{"formula": "Cd4ZnO5", "sg": "R-3m", "case": "-0.8% biaxial strain in the (0001) plane", "xc": "PBEsol", "lattice parameter along the a axis [Å]": 3.233, "cell length c [Å]": 40.61, "calculated density [g/cm^3]": 8.062, "mean distance to the closest neighbouring atom [Å]": 2.289, "distance from zinc to the closest atom in its first coordination shell [Å]": 2.185, "largest Zn–ligand distance in the first coordination shell [Å]": 2.185}
{"formula": "NiAs-type nickel monotelluride", "sg": "P6_3/mmc, No. 194", "case": "(0001) biaxial strain, ε = -1%", "xc": "PBEsol", "lattice parameter along the a axis [Å]": 3.932, "cell length c [Å]": 5.231, "calculated density [g/cm^3]": 8.832, "mean distance to the closest neighbouring atom [Å]": 2.618, "distance from tellurium to the closest atom in its first coordination shell [Å]": 2.620, "largest Te–ligand distance in the first coordination shell [Å]": 2.620, "experiment": "unstrained NiTe (NiAs type, P63/mmc): a = 3.96, c = 5.35 Å, density = 8.5 g/cm³ (X-ray density, X-ray powder diffraction)"}
{"formula": "monoclinic barium bismuth oxide", "sg": "C2/m, No. 12", "case": "(100) biaxial strain, ε = +1%", "xc": "PBE", "lattice parameter along the a axis [Å]": 10.74, "length of lattice vector b [Å]": 6.276, "cell length c [Å]": 6.326, "calculated density [g/cm^3]": 7.570, "mean distance to the closest neighbouring atom [Å]": 2.294, "distance from oxygen to the closest atom in its first coordination shell [Å]": 2.155, "experiment": "BaBiO3 (perovskite, C2/m): a = 4.354 Å (pseudo-cubic cell parameter of monoclinic crystal, powder x-ray diffraction, on the paper's own axes); unstrained BaBiO3 (orthorhombic): density = 7.88 g/cm³"}
{"formula": "CoNiSi4", "sg": "I41/amd", "case": "-1.6% uniaxial strain along [110]", "xc": "PBE", "lattice parameter along the a axis [Å]": 5.345, "cell length c [Å]": 10.84, "calculated density [g/cm^3]": 4.936, "mean distance to the closest neighbouring atom [Å]": 2.313, "distance from silicon to the closest atom in its first coordination shell [Å]": 2.309, "largest Si–ligand distance in the first coordination shell [Å]": 2.341}
{"formula": "La3Si2", "sg": "P4/mbm, No. 127", "case": "at 1 GPa", "xc": "LDA", "lattice parameter along the a axis [Å]": 7.735, "cell length c [Å]": 4.307, "calculated density [g/cm^3]": 6.095, "mean distance to the closest neighbouring atom [Å]": 2.839, "distance from lanthanum to the closest atom in its first coordination shell [Å]": 3.135, "largest La–ligand distance in the first coordination shell [Å]": 3.176, "experiment": "La3Si2 (P4/mbm) at ambient pressure: a = 7.87, c = 4.5 Å, density = 5.633 g/cm³ (X-ray)"}
{"formula": "Al2GeSiO7", "sg": "Cm", "case": "-0.75% biaxial strain in the (001) plane", "xc": "PBEsol", "lattice parameter along the a axis [Å]": 6.304, "length of lattice vector b [Å]": 7.779, "cell length c [Å]": 4.946, "calculated density [g/cm^3]": 3.869, "mean distance to the closest neighbouring atom [Å]": 1.704, "distance from silicon to the closest atom in its first coordination shell [Å]": 1.592}
{"formula": "ordered Sc0.25In0.75N", "sg": "Pm-3m, No. 221", "case": "uniaxial strain ε = +1.2% along [111]", "xc": "PBE", "lattice parameter along the a axis [Å]": 4.679, "calculated density [g/cm^3]": 7.219, "mean distance to the closest neighbouring atom [Å]": 2.340, "distance from indium to the closest atom in its first coordination shell [Å]": 2.340, "largest In–ligand distance in the first coordination shell [Å]": 2.340, "mean transverse normal strain [%]": -0.235}
{"formula": "C2Hf2NZr", "sg": "P3m1, No. 156", "xc": "PBE", "lattice parameter along the a axis [Å]": 3.278, "cell length c [Å]": 8.025, "calculated density [g/cm^3]": 10.81, "mean distance to the closest neighbouring atom [Å]": 2.296, "distance from carbon to the closest atom in its first coordination shell [Å]": 2.273, "largest C–ligand distance in the first coordination shell [Å]": 2.339}
{"formula": "Ba3O7Ru2", "sg": "I4/mmm, No. 139", "xc": "PBEsol", "remark": "doubtful", "lattice parameter along the a axis [Å]": 3.949, "distance from oxygen to the closest atom in its first coordination shell [Å]": 1.975, "largest O–ligand distance in the first coordination shell [Å]": 2.045}
{"formula": "Ge2PtZr", "sg": "Pmn2_1, No. 31", "case": "(010) biaxial strain, ε = +2.4%", "xc": "PBEsol", "lattice parameter along the a axis [Å]": 4.171, "length of lattice vector b [Å]": 5.977, "cell length c [Å]": 5.675, "calculated density [g/cm^3]": 10.13, "mean distance to the closest neighbouring atom [Å]": 2.609, "distance from zirconium to the closest atom in its first coordination shell [Å]": 2.765}
{"formula": "ordered Sb2Te1.5Se1.5", "sg": "Cm, No. 8", "xc": "LDA", "lattice parameter along the a axis [Å]": 19.42, "length of lattice vector b [Å]": 4.129, "cell length c [Å]": 7.120, "calculated density [g/cm^3]": 6.502, "mean distance to the closest neighbouring atom [Å]": 2.865, "β (conventional cell) [°]": 98.06}
{"formula": "As12Ho14Mn3", "sg": "R3, No. 146", "xc": "PBE", "lattice parameter along the a axis [Å]": 12.06, "cell length c [Å]": 15.36}
{"formula": "BaPbZr2O6", "sg": "Amm2", "case": "-1% biaxial strain in the (100) plane", "xc": "PBEsol", "lattice parameter along the a axis [Å]": 8.367, "length of lattice vector b [Å]": 5.823, "cell length c [Å]": 5.892, "calculated density [g/cm^3]": 7.207, "mean distance to the closest neighbouring atom [Å]": 2.157, "distance from oxygen to the closest atom in its first coordination shell [Å]": 2.029}
{"formula": "GeBiSbTe4", "sg": "I-4m2", "xc": "LDA", "lattice parameter along the a axis [Å]": 6.043, "cell length c [Å]": 11.84, "calculated density [g/cm^3]": 7.021, "mean distance to the closest neighbouring atom [Å]": 2.970}
{"formula": "PtSi5C5Sn", "sg": "P3m1", "xc": "PBEsol", "lattice parameter along the a axis [Å]": 3.167, "cell length c [Å]": 17.05, "calculated density [g/cm^3]": 5.768, "mean distance to the closest neighbouring atom [Å]": 1.935}
{"formula": "orthorhombic diantimony trioxide", "sg": "Pccn, No. 56", "xc": "PBEsol", "lattice parameter along the a axis [Å]": 4.930, "length of lattice vector b [Å]": 12.35, "cell length c [Å]": 5.408, "calculated density [g/cm^3]": 5.883, "mean distance to the closest neighbouring atom [Å]": 2.021, "experiment": "a = 4.9, b = 12.449, c = 5.41 Å (diffraction, on the paper's own axes), density = 5.7 g/cm³ (orthorhombic, approximate)"}
{"formula": "ordered Sc0.75In0.25N", "sg": "C2/m, No. 12", "xc": "PBEsol", "lattice parameter along the a axis [Å]": 10.55, "length of lattice vector b [Å]": 3.202, "cell length c [Å]": 5.525, "calculated density [g/cm^3]": 5.518, "mean distance to the closest neighbouring atom [Å]": 2.217, "β (conventional cell) [°]": 99.73}
{"formula": "Sr2HfTiO6", "sg": "Amm2", "case": "+1.5% biaxial strain in the (001) plane", "xc": "r2SCAN", "lattice parameter along the a axis [Å]": 8.079, "length of lattice vector b [Å]": 5.798, "cell length c [Å]": 5.682, "calculated density [g/cm^3]": 6.209, "mean distance to the closest neighbouring atom [Å]": 2.099, "distance from oxygen to the closest atom in its first coordination shell [Å]": 1.880}
{"formula": "MoNbTe4", "case": "2D form", "xc": "PBE", "lattice parameter along the a axis [Å]": 3.359, "length of lattice vector b [Å]": 6.571, "mean distance to the closest neighbouring atom [Å]": 2.782, "thickness d from the bottommost to the topmost atom [Å]": 4.265, "distance from molybdenum to the closest atom in its first coordination shell [Å]": 2.729, "largest Mo–ligand distance in the first coordination shell [Å]": 2.934}
{"formula": "marcasite-type ruthenium diantimonide", "case": "(001) biaxial strain, ε = +2.4%", "xc": "PBE", "lattice parameter along the a axis [Å]": 6.163, "length of lattice vector b [Å]": 6.905, "cell length c [Å]": 3.188, "calculated density [g/cm^3]": 8.436, "mean distance to the closest neighbouring atom [Å]": 2.709, "distance from ruthenium to the closest atom in its first coordination shell [Å]": 2.709, "experiment": "RuSb2 (Pnnm): a = 5.951, b = 6.674, c = 3.179 Å (diffraction, on the paper's own axes); unstrained RuSb2 (loellingite, Pnnm): density = 9.063 g/cm³ (298 K)"}
{"formula": "Fe3Mn3Sn2", "sg": "P-6m2, No. 187", "case": "(0001) biaxial strain, ε = -3%", "xc": "PBE", "lattice parameter along the a axis [Å]": 5.314, "cell length c [Å]": 4.352, "calculated density [g/cm^3]": 8.892, "mean distance to the closest neighbouring atom [Å]": 2.494, "distance from tin to the closest atom in its first coordination shell [Å]": 2.659, "largest Sn–ligand distance in the first coordination shell [Å]": 2.741}
{"formula": "MgO2Sn", "sg": "Imma, No. 74", "case": "at 2 GPa", "xc": "PBE+D3(BJ)", "lattice parameter along the a axis [Å]": 5.502, "length of lattice vector b [Å]": 5.556, "cell length c [Å]": 8.122, "calculated density [g/cm^3]": 4.682, "mean distance to the closest neighbouring atom [Å]": 2.050, "distance from magnesium to the closest atom in its first coordination shell [Å]": 1.997}
{"formula": "Na2MnInF7", "sg": "Ima2", "xc": "PBE+U", "lattice parameter along the a axis [Å]": 10.99, "length of lattice vector b [Å]": 7.828, "cell length c [Å]": 7.695}
{"formula": "BaMnSb2", "sg": "I4/mmm", "xc": "PBE", "lattice parameter along the a axis [Å]": 4.467, "cell length c [Å]": 24.64, "calculated density [g/cm^3]": 5.887, "mean distance to the closest neighbouring atom [Å]": 3.056, "experiment": "a = 4.53, c = 24.34 Å (diffraction)"}